| Compound | Symmetry | System | Method | Remark | Result | experimental value |
|---|---|---|---|---|---|---|
| Ta4Mo | No. 166 | - | HSE06 | - | lowest zone-center optical phonon frequency (negative if imaginary) 121.2 cm-1 | - |
| MgOBr | No. 12 | - | MACE-MPA-0+D3(BJ) (machine-learned potential) | - | ΔHf -1.78 eV atom⁻¹ | - |
| Ba3SrTa2S9 | P-3m1 | - | r²SCAN | - | calculated Eg (direct) 1.003 eV | - |
| BaMgAl3 | F222 | - | HSE06 | - | calculated band gap 0.00 eV | - |
| In4As3P | No. 8 | - | LDA | - | ΔHf -0.20 eV atom⁻¹ | - |
| YScIn2N4 | P4/mmm | - | r²SCAN | doubtful: two programs disagree under PBEsol | lowest zone-center optical phonon frequency (negative if imaginary) -41.98 cm-1 | - |
| TiAu4 | No. 87 | +0.8% (110) biaxial strain | PET-OMAD-S (machine-learned potential) | without LO-TO splitting | highest-frequency Γ mode without LO–TO splitting 196 cm-1 | - |
| RbZnP | No. 187 | - | PBEsol | - | ΔHf -0.42 eV atom⁻¹ | - |
| Sc4Au3In | No. 166 | at p = 1.5 GPa | HSE06 | - | calculated band gap 0.00 eV | - |
| FrRb2Ag3Sb2 | No. 166 | - | PET-MAD-S 1.6 (machine-learned potential) | - | ΔHf -0.41 eV atom⁻¹ | - |
| Cu3In | No. 221 | - | PBEsol | - | mean atomic volume 13.7 Å3/atom | - |
| SrPt3Si2 | P6/mmm | - | PBEsol | - | ΔHf -0.87 eV atom⁻¹ | - |
| α-MoTe2 | - | -2% (0001) biaxial strain | DD-r2SCANH | - | calculated Eg (direct) 1.526 eV | MoTe2 (P63/mmc): smallest direct gap 1.06 eV (roughly, as the A exciton's energy, at an unstated temperature, by spectroscopic ellipsometry, on exfoliated multilayer flakes) |
| WSi2 | No. 69 | - | PBEsol | - | mean atomic volume 13.4 Å3/atom | WSi2 (I4/mmm): volume 13.48 Å³/atom (diffraction) |
| RbTcF6 | No. 225 | - | PBEsol | - | mean atomic volume 25.4 Å3/atom | - |
| CsNaPdH2 | R3m | - | PET-OMat-S (machine-learned potential) | - | ΔHf -0.17 eV atom⁻¹ | - |
| HfMnGa | I4mm | - | HSE06 | without LO-TO splitting | highest-frequency Γ mode without LO–TO splitting 238 cm-1 | - |
| WMo5 | No. 65 | - | HISS | doubtful: the k-mesh, or the interpolation on it, may be too coarse | density of states within about 0.2 eV of the Fermi energy 0.388 states/eV per atom | - |
| Sc2O2S | No. 164 | - | r²SCAN | - | volumetric mass density 3.757 g/cm³; mean nearest-neighbour (NN) spacing 2.233 Å; lattice parameter a 3.541 Å; cell length c 6.268 Å; avg. NN distance at the Sc site (4 neighbors) 2.122 Å | - |
| Ba2Au2Ag2Sn3Ge | C2 | - | PBEsol | doubtful: the cell and its end members may not have kept one structure | excess enthalpy over a mechanical mixture of I-4m2 BaAuAgGe2 and I-4m2 BaAuAgSn2 -9.335 meV atom⁻¹ | - |
| Ta2HfMoP4 | No. 25 | - | MACE-MPA-0 (machine-learned potential) | - | ΔHf -0.86 eV atom⁻¹ | - |
| Mo2IrZn | No. 123 | - | RPA@PBEsol | doubtful: it includes the strain energy of another functional's geometry | ΔHf 0.03 eV atom⁻¹ | - |
| CaYSbS | No. 160 | - | PBEsol | - | c13 40.61 GPa; c33 93.46 GPa; c44 48.60 GPa; VRH Poisson's ratio 0.244; longitudinal acoustic velocity (polycrystalline average) 4.715 km s⁻¹; shear sound speed (polycrystalline) 2.741 km s⁻¹ | - |
| NiV | Pm-3m | on the lattice of MoV | HSE06 | - | calculated band gap 0.00 eV | - |